First-principles data

Compound & Symmetry & System & Method & Result & expt. \\
\hline
TiNbSi4 & F222 & - & PW91 & electronic DOS in a window of about ±0.2 eV centered on the Fermi energy 0.266 states/eV per atom & - \\
KLaNb$_{2}$O$_{6}$ & P4/mmm & -1% isotropic strain within the (100) plane & DFT (PBE) & electronic DOS in a window of about ±0.2 eV centered on the Fermi energy 0.280 states/eV per atom; E(ε) − E(0) 3.481 meV/atom; average of the two in-plane principal stresses (tension taken as positive) -4.114 GPa & - \\
Sr2TiNbO6 & P4/mmm & - & WC & electronic DOS in a window of about ±0.2 eV centered on the Fermi energy 0.208 states/eV per atom & - \\
rutile copper(II) fluoride & P4$_{2}$/mnm & - & LDA (VWN) & electronic DOS in a window of about ±0.2 eV centered on the Fermi energy 1.179 states/eV per atom; maximum local spin moment 0.000 Bohr magnetons & CuF2 (P21/c): ordered moment 0.75 μB (for Cu, at 1.9 K, by neutron diffraction, on a powder) \\
ordered Si$_{0.5}$Sn$_{0.5}$ & P2/c & - & DFT-LDA & electronic DOS in a window of about ±0.2 eV centered on the Fermi energy 0.450 states/eV per atom; average v$_{F}$ 9.280 10⁵ m/s & - \\
ordered Hf$_{0.5}$Zr$_{0.5}$ & P-6m2 & -1% isotropic strain within the (0001) plane & DFT (PBEsol) & electronic DOS in a window of about ±0.2 eV centered on the Fermi energy 0.915 states/eV per atom; average v$_{F}$ 3.018 10⁵ m/s; E(ε) − E(0) 2.458 meV/atom; average of the two in-plane principal stresses (tension taken as positive) -1.841 GPa & - \\
bct tin & I4/mmm & - & AM05 & electronic DOS in a window of about ±0.2 eV centered on the Fermi energy 0.525 states/eV per atom; average v$_{F}$ 15.18 10⁵ m/s & - \\
ScBN$_{2}$ & P-6m2 & - & LDA+SOC & electronic DOS in a window of about ±0.2 eV centered on the Fermi energy 0.467 states/eV per atom; average v$_{F}$ 1.791 10⁵ m/s & - \\
MnCo2Ge & Fm-3m & - & DFT (PBE) & electronic DOS in a window of about ±0.2 eV centered on the Fermi energy 0.333 states/eV per atom; average v$_{F}$ 4.951 10⁵ m/s; DOS spin polarization near E$_{F}$ 96.87 %; maximum local spin moment 2.965 Bohr magnetons & ordered moment 3.25 μB (for Mn, XMCD) \\
WMoP2I2 & P-6m2 & - & PBE+D3(BJ) & electronic DOS in a window of about ±0.2 eV centered on the Fermi energy 0.567 states/eV per atom & - \\
PtSTe & P3m1 & - & r2SCAN+D3(BJ) & electronic DOS in a window of about ±0.2 eV centered on the Fermi energy 0.221 states/eV per atom; average v$_{F}$ 4.556 10⁵ m/s & - \\
CSi$_{3}$ & R3m & - & SCAN & electronic DOS in a window of about ±0.2 eV centered on the Fermi energy 0.160 states/eV per atom; average v$_{F}$ 6.498 10⁵ m/s & - \\